| crystal | symmetry | case | measured | method | result |
|---|---|---|---|---|---|
| Mn2CoNiSb2 | No. 160 | at 6 GPa | - | GGA-PBEsol | a 4.020 Å; c-axis lattice parameter 19.75 Å; crystallographic density D_x 8.488 g/cm³; ⟨d_NN⟩ 2.453 Å; minimum distance from Sb to its nearest neighbors 2.449 Å; maximum first-shell Sb–neighbour separation r_max 2.484 Å |
| In2SeS | P-6m2 | +0.75% biaxial strain in the (0001) plane | - | PBE+D3(BJ) | energy relative to the unstrained structure 0.755 meV atom⁻¹; average of the two in-plane principal stresses (tension taken as positive) 0.591 GPa |
| Mg5Zn3O8 | No. 160 | -1% biaxial strain in the (0001) plane | - | AM05 | calculated lowest direct band-gap energy E_dir 1.929 eV |
| trigonal Se | P3221 | - | band gap 1.8 eV (298 K) | HSE06 | calculated band gap 1.6 eV |
| TaW3S8 | No. 25 | -3% biaxial strain in the (010) plane | - | r2SCAN+D3(BJ) | cell volume per atom 17 Å³/atom |
| Mo2S3Se | No. 156 | -3% biaxial strain in the (0001) plane | Mo2S3Se (alloy, P63/mmc): optical gap 1.79 eV (1 layer, photoluminescence) | PBE0@PBE | calculated band gap 1.9 eV |
| β-quartz silicon(IV) oxide | - | +1% uniaxial strain along [0001], other dimensions held | SiO2 (amorphous): electron mass 0.5 m_e (film, tunnelling effective mass, thermally grown thin oxide, Fowler-Nordheim tunnelling) | PBE+D3 | electron effective mass 0.52 m_e |
| Co2Cu3Al2 | R3m | -1% biaxial strain in the (0001) plane | - | EAM (force field) | cell volume per atom 13 Å³/atom |